Simulation summary

When ZnCuZr6 (#200) is calculated with PET-OMat-S (machine-learned potential), the V/N is 20.5 A^3/atom.

We ran MS-B86bl on RuNbGe (#187) and found that its D(E) averaged from about 0.2 eV below to about 0.2 eV above E_F is 0.477 states/eV per atom and its average Fermi velocity is 5.901 10⁵ m/s.

We ran DFT (PBEsol) on CMn2 (#164) and found that its magnetization M is 1.17 Bohr magnetons per atom.

When Ru3Ti2Zr2N7 (#160) is calculated with DFT (PBEsol), the formation energy from the elements is -0.87 eV/atom.

Measurements on TiIr3 (Pm-3m) at ambient pressure find a volume of 14.36 Å³/atom (diffraction). When L12 TiIr3 (Pm-3m) (at 2 GPa) is calculated with DFT (PBEsol), the V/N is 14.0 A^3/atom.

We ran DFT (PBEsol) on Fe3Pd3Mn2 (Pmmm) (remark: not the ground state) and found that its D(E) averaged from about 0.2 eV below to about 0.2 eV above E_F is 1.049 states/eV per atom, its spin polarization near the Fermi level is -51.73 % and its highest spin moment of any atom is 3.474 μB.

We ran r2SCAN meta-GGA on Zn2Mg4Se5Te (#156) and found that its calculated minimum direct band gap is 1.457 eV.

We ran HSE06+D3 on C3H9ClPb (#11) (pressure: 4 GPa) (remark: doubtful) and found that its harmonic average of the effective mass of holes over crystal directions is 1.631 m_0.

When BiSnAs2 (#160) is calculated with DFT-LDA (remark: doubtful: the cell is unstable against strain in DFT), the C11 is 84.12 GPa, the C12 is 40.25 GPa, the C13 is 26.02 GPa, the C33 is 60.33 GPa and the C44 is -2.53 GPa.

When TaPtNi2 (P4/mmm) is calculated with HSE12s, the bulk elastic modulus is 258 GPa.

We ran HSE12 on In4Mn3PdY2 (#115) and found that its D(E) averaged from about 0.2 eV below to about 0.2 eV above E_F is 0.366 states/eV per atom, its spin polarization near the Fermi level is -2.40 % and its highest spin moment of any atom is 4.609 μB.

When Cd5SnSTeSe4 (Cm) is calculated with DFT (PBEsol), the average Cd-site bond length (6 nearest neighbors) is 2.841 Å.

When AuScTe2 (#166) is calculated with r²SCAN+SOC, the D(E) averaged from about 0.2 eV below to about 0.2 eV above E_F is 0.097 states/eV per atom.

When HgZn7Se7Te (#156) (uniaxial strain ε = +1% along [0001]) is calculated with Stillinger-Weber (force field), the strain energy per atom is 0.586 meV/atom and the axial stress under uniaxial loading (tensile positive) is 0.785 GPa.

When AlTi2N (#194) (ε_biax = -0.75% in the (11-20) plane) is calculated with r2SCAN meta-GGA, the D(E) averaged from about 0.2 eV below to about 0.2 eV above E_F is 0.445 states/eV per atom, the strain energy per atom is 1.807 meV/atom and the average in-plane stress (tensile positive) is -2.877 GPa.

When Al2CuCoRu2Ti2 (#82) is calculated with BLYP (remark: doubtful: it includes the strain energy of another functional's geometry), the relative energy taking the P-4m2 atomic ordering with 100% unlike-species pairs as zero is -12.90 meV/atom.

When AgCsBr2F (#139) is calculated with r2SCAN meta-GGA, the reflectivity at 589 nm is 14.84 %, the refractive index at 589 nm is 1.136, the imaginary refractive index (589 nm) is 0.879, the refractive index at 193 nm is 1.908 and the imaginary refractive index (193 nm) is 0.341.

We ran DFT (PBEsol) on AuAgN2O6 (#3) (pressure: 4 GPa) and found that its calculated band gap is 1.10 eV.

We ran DFT (PBEsol) on Al4CdSb4Se (#160) and found that its V/N is 29.1 A^3/atom.

We ran HSE06 hybrid DFT on ZrV2N (Cmmm) and found that its calculated band gap is 0.00 eV.

We ran DFT (PBEsol) on Al2In3As2Sb3 (#160) and found that its formation energy from the elements is -0.11 eV/atom.

When YAgAl (P-62m) is calculated with WC (remark: doubtful: it includes the strain energy of another functional's geometry), the ΔE relative to Imm2 is 11.75 meV/atom.

We ran DFT-LDA on Pd7Cr3 (#12) (non-spin-polarized) (remark: doubtful: it includes the strain energy of another functional's geometry) and found that its energy difference ΔE relative to the ferromagnetically initialised solution is 60.51 meV per Cr atom.

When Ni3Sb4 (#12) is calculated with MVS, the D(E) averaged from about 0.2 eV below to about 0.2 eV above E_F is 0.479 states/eV per atom.